Computed values

Within revM06, MgBeZn4S6 (space group P3m1) (on the lattice of MgBeZn4Se6) is found to have a computed smallest direct gap of 4.489 eV.
Within PBE0, Sc7AlN8 (space group P4/mmm) is found to have a computed smallest direct gap of 1.648 eV.
chalcopyrite ZnSnP₂ (+2.4% biaxial strain in the (100) plane, other dimensions held) was studied in r²SCAN, where its computed smallest direct gap equals 0.919 eV. Experimentally, unstrained ZnSnP2 (I-42d) has a band gap of 1.62 eV.
Within HSE06, Na₂ZrF₆ (space group P6̄2m) is found to have a computed smallest direct gap of 9.141 eV.
Ag2ZrF6 (space group P-31m) was studied in MS0, where its computed smallest direct gap equals 2.766 eV.
Al₃GaO₆ (space group Pc) (-1% uniaxial strain along [010]) was studied in HSE06, where its computed smallest direct gap equals 6.405 eV. As measured, Al3GaO6 (alloy, R-3c) has a band gap of 7.88 eV (film, XPS energy-loss onset).
akimotoite (MgSiO3) (space group R-3) (+3% uniaxial strain along [0001]) was studied in PBEsol+D3(BJ), where its computed smallest direct gap equals 5.996 eV. Experiment gives unstrained MgSiO3 (enstatite, Pbca) a band gap of 8.8 eV (300 K, normal-incidence specular reflectance).
Within HSE06@PBE, ZrGeO₄ (space group I4₁/a) is found to have a computed smallest direct gap of 6.087 eV.